DFT results

According to HSE06, InY₂Zn (space group Fm3̄m) ((110)-plane biaxial strain: +1.5%, cell clamped out of plane) has a N(E) within ~0.2 eV of EF of 0.532 states/eV per atom, a mean Fermi speed of 4.654 10⁵ m/s, a strain energy of 5.072 meV per atom and a ⟨σ∥⟩ (tension positive) of 2.126 GPa. At the r2SCAN level, Al₂CaNi₃ (space group P6/mmm) shows a calculated bandgap energy of 0.00 eV. As measured, unstrained V2O3 (R-3c) has an ordered moment of 1.2 μB (for V). According to r2SCAN, corundum vanadium trioxide (space group R3̄c) (biaxial ε∥ = -2%, (112̄0) plane) has a N(E) within ~0.2 eV of EF of 0.466 states/eV per atom, a spin polarization near the Fermi level of 100 % and a largest local magnetic moment (spin contribution) of 1.636 μB. According to rev-vdW-DF2, Cd₄Hg₂SSe₅ (space group P3m1) (remark: doubtful: it includes the strain energy of another functional's geometry) has an E_f of -0.43 eV per atom. According to PET-OMat-S (machine-learned potential), KNa2N9 (space group C2/m) has a V/N of 17.0 A^3/atom. According to optB88-vdW, AuGaS₂ (space group I4̄2d) (remark: without LO-TO splitting) has a top zone-centre optical mode of 346 cm-1. At the LDA+U level, AgEuFS (space group P4/nmm) shows a total magnetic moment per atom of 1.75 μB/atom. According to LDA, CrV₃ (space group Fm3̄m) has a V/N of 12.0 A^3/atom. According to PBEsol, Be₂CdSe₆Zn₃ (space group P3m1) has an E_f of -0.63 eV per atom. According to PBEsol, CSiTa₂ (space group P6₃/mmc) (remark: without LO-TO splitting) has a top zone-centre optical mode of 649 cm-1. At the PET-MAD-S 1.6+D3(BJ) (machine-learned potential) level, BrCaPSr (space group R3m) (remark: without LO-TO splitting) shows a top zone-centre optical mode of 255 cm-1. At the r2SCAN level, spinel ZnIn2O4 (space group Fd-3m) shows a highest zone-center phonon frequency of the computed cell of 596.4 cm-1. At the r2SCAN level, BrLaO₂Pb (space group I4mm) shows a cell length a of 4.102 Å, a lattice parameter c of 13.28 Å, a ρ_calc of 6.809 g/cm^3, a mean nearest-neighbour distance of 2.564 Å, a d_min(Pb–first shell) of 2.377 Å and a largest Pb–ligand distance in the first coordination shell of 2.377 Å. According to TASK, ordered Cs₀.₂K₀.₈H (space group C2/m) ((001)-plane biaxial strain: -1.5%, cell clamped out of plane) has a calculated minimum direct energy gap of 5.460 eV. According to PET-MAD-S 1.6 (machine-learned potential), rock-salt TiN (space group Fm-3m) (+1.5% biaxial strain in the (001) plane) has a strain energy of 7.721 meV per atom and a ⟨σ∥⟩ (tension positive) of 8.330 GPa. According to HSE06, MoV₅ (space group Cmmm) has an E_f of -0.06 eV per atom. At the PBEsol+DMFT level, VZn₃ (space group Cmcm) shows a largest long-lived d-shell local moment in the paramagnetic state of 1.123 μB, a largest instantaneous d-electron local moment of 2.268 μB and a quasiparticle mass enhancement factor m*/mb of 2.174. According to r²SCAN+D3(BJ), NbS₂Te₂Zr (space group Cm) has a N(E) within ~0.2 eV of EF of 0.471 states/eV per atom. According to PBEsol, Zr6CB5 (space group P4/mmm) has a room-temperature resistivity of 11.2 μΩ·cm. In the lab, unstrained YInO3 (P63cm) shows a band gap of 3.8 eV (powder, diffuse reflectance edge). At the r²SCAN+D3(BJ)-ATM level, YInO3 (space group Pnma) (+3% biaxial strain in the (001) plane, other dimensions held) shows a calculated bandgap energy of 3.06 eV. According to PET-MAD-S 1.6 (machine-learned potential), BiLa₄Pb₃Zr₄ (space group I4mm) has a V/N of 29.5 A^3/atom. According to HSE06, LaCO (space group C2/m) has a calculated minimum direct energy gap of 4.499 eV. At the r2SCAN level, BaPt3Ag2 (space group P6/mmm) shows a V/N of 20.2 A^3/atom. According to r2SCAN, AgMgNiSc (space group F4̄3m) has a ρ_calc of 5.826 g/cm^3, a mean nearest-neighbour distance of 2.795 Å, a cell length a of 6.454 Å and a mean Ag-site bond distance (CN = 8) of 2.795 Å. At the r²SCAN+D3(BJ)-ATM level, Ca₃SSrTe₃ (space group Amm2) (remark: doubtful) shows a conduction-band effective mass of 0.36 m_e. According to r²SCAN+D3(BJ), PSeBr (space group R3m) (remark: without LO-TO splitting) has a top zone-centre optical mode of 371 cm-1. At the rSCAN level, CaNbO₆V (space group Cm) (remark: doubtful: it includes the strain energy of another functional's geometry) shows an E_f of -2.90 eV per atom. According to r2SCAN, CdCs₂Na₂P₂ (space group R3̄m) has a Tr(κL)/3 at 300 K of 0.472 W m⁻¹ K⁻¹, a κL perpendicular to c at 300 K of 0.487 W m⁻¹ K⁻¹, a c-axis component of the lattice thermal conductivity tensor at 300 K of 0.441 W m⁻¹ K⁻¹ and a lattice thermal conductivity (κxx + κyy + κzz)/3 at 300 K with one isotope per element of 0.472 W m⁻¹ K⁻¹. According to PBEsol, AgSrTe₃Y (space group Cmcm) (fixed BaYAgTe₃ cell) (remark: without LO-TO splitting) has a top zone-centre optical mode of 160 cm-1. At the PET-OMat-S (machine-learned potential) level, Hg2Ge2Sb3As (space group C2) (remark: without LO-TO splitting) shows a top zone-centre optical mode of 222 cm-1. At the PBEsol level, MoNTi (space group P4/mmm) shows a directionally averaged resistivity–mean free path product of 5.990 10⁻¹⁶ Ω m², a (ρλ)_ab of 5.415 10⁻¹⁶ Ω m², a ρ × λ parallel to the c axis of 7.606 10⁻¹⁶ Ω m², a Poisson's ratio (Voigt–Reuss–Hill average) of 0.334, a polycrystalline longitudinal sound velocity of 7.460 km s⁻¹ and a polycrystalline shear wave velocity of 3.727 km s⁻¹. According to SevenNet-l3i5 (machine-learned potential), Al₂CFe₂La₂ (space group C2/m) (biaxial ε∥ = -0.8%, (001) plane) (remark: without LO-TO splitting) has a top zone-centre optical mode of 804 cm-1.